Within DFT-PBEsol, Cr4IrCoSi2 [P-4m2] (remark: doubtful) is found to have a min. optical phonon freq. at Γ (imag. as negative) of 81.95 cm⁻¹.
NiMoNb2Ti2 [P4mm] (-3% biaxial strain in the (110) plane) was studied in DFT-PBEsol, where its volume per atom equals 15.1 Å³ per atom.
Within MGGAC, CdSn2Pb3S6 [C2/m] (remark: doubtful: the gap is so narrow that the bands may be inverted) is found to have a hole conductivity effective mass (directional harmonic mean) of 0.137 m_0.
Within DFT (LDA), Mn2KCl7 [Cmmm] (remark: not the ground state) is found to have a maximum site-projected spin moment of 3.701 Bohr magnetons.
chalcopyrite CuBSe2 [I-42d] (+1% biaxial strain in the (100) plane) was studied in DFT (r2SCAN), where its strong optical absorption onset E_onset at 10 μm⁻¹ equals 2.653 eV, its reflectivity R(λ = 589 nm) equals 30.32 %, its refractive index at 589 nm equals 3.450, its extinction coefficient at 589 nm equals 0.005, its refractive index at 193 nm equals 2.693 and its extinction coefficient at 193 nm equals 1.776.
Cd8SSe7 [P3m1] was studied in AM05 (remark: doubtful: it includes the strain energy of another functional's geometry), where its formation energy from the elements equals -0.58 eV per atom.
In2TeSe [P63mc] was studied in r²SCAN+D3(BJ) (remark: without LO-TO splitting), where its top zone-centre optical mode equals 215 cm⁻¹.
Fe2CuAuO4 [P-6m2] (on the lattice of AgCuFe2O4) was studied in PBEsol+DMFT (remark: doubtful: a control may not isolate what it is meant to, or may not be quite as described), where its calculated E_gap equals 2.06 eV.
Al4Te4BrClI2 [P1] was studied in r²SCAN+D3(BJ), where its formation energy from the elements equals -0.88 eV per atom.
Within HSE06+BSE, C12H10Cl2HgN2O4 [P-1] is found to have a binding energy of the lowest Q = 0 exciton of 1.481 eV.
RuNiPt6 [I4/mmm] was studied in MACE-MPA-0 (machine-learned potential), where its elastic stiffness c44 equals 87.91 GPa, its polycrystalline Poisson's ratio ν (Hill average) equals 0.364, its isotropic aggregate V_P equals 4.463 km/s, its polycrystalline shear wave velocity equals 2.064 km/s and its Debye temperature (elastic) equals 281.0 K.
Within DFT-PBEsol, cubic perovskite NiTlF3 (-2% biaxial strain in the (110) plane) (remark: doubtful: the result may have an error that comes from the set-up or the analysis) is found to have a maximum site-projected spin moment of 1.541 Bohr magnetons.
Within MVS, InMnTiC [P63mc] is found to have a net magnetization of 0.84 μ_B/atom.
ZnAu2Ga [P63/mmc] (on the lattice of MgAu2Ga) was studied in WC, where its density of electronic states g(E) within roughly 0.2 eV on either side of the Fermi level equals 0.202 states/eV per atom.
β-InSe [P63/mmc] (+1% uniaxial strain along [0001]) was studied in evGW@r²SCAN, where its calculated direct band gap equals 1.629 eV. Experimentally, unstrained InSe (P63/mmc) has a band gap of 1.28 eV.
MoCr4In [F-43m] was studied in hybrid DFT (HSE06), where its volume per atom equals 13.2 Å³ per atom.
Within WC, RbSbV2O6 [I-42m] (at 9 GPa) is found to have a density of electronic states g(E) within roughly 0.2 eV on either side of the Fermi level of 0.413 states/eV per atom, a maximum site-projected spin moment of 0.007 Bohr magnetons and a spin polarization near E_F of 55.14 %.
Co4Ir3 [Immm] (at 6 GPa) was studied in DFT-PBEsol, where its net magnetization equals 0.53 μ_B/atom.
Within vdW-DF-cx, AlInBaO4 [I4mm] is found to have a volume per atom of 13.1 Å³ per atom.
Within hybrid DFT (HSE06), FeCo4Pt [F-43m] (on the lattice of NbCo4Pt) is found to have a net magnetization of 1.89 μ_B/atom.
Within vdW-DF, InWO4 [P-3m1] (remark: doubtful) is found to have an electron effective mass m* of 2.63 m_0.
Within TASK, MnUBa2S6 [Fm-3m] (+1.5% uniaxial strain along [110], other dimensions held) is found to have a net magnetization of 0.50 μ_B/atom.
Within PBEsol+DMFT, Ni3Pd2Co2 [C2/m] is found to have a maximum PM-phase persistent d-shell moment of 1.511 Bohr magnetons, a largest instantaneous d-shell moment m_inst of 1.846 Bohr magnetons and a m*/m_band of 3.545.
Ga6Sr4O12S [I-43m] was studied in hybrid DFT (HSE06), where its calculated direct band gap equals 3.841 eV.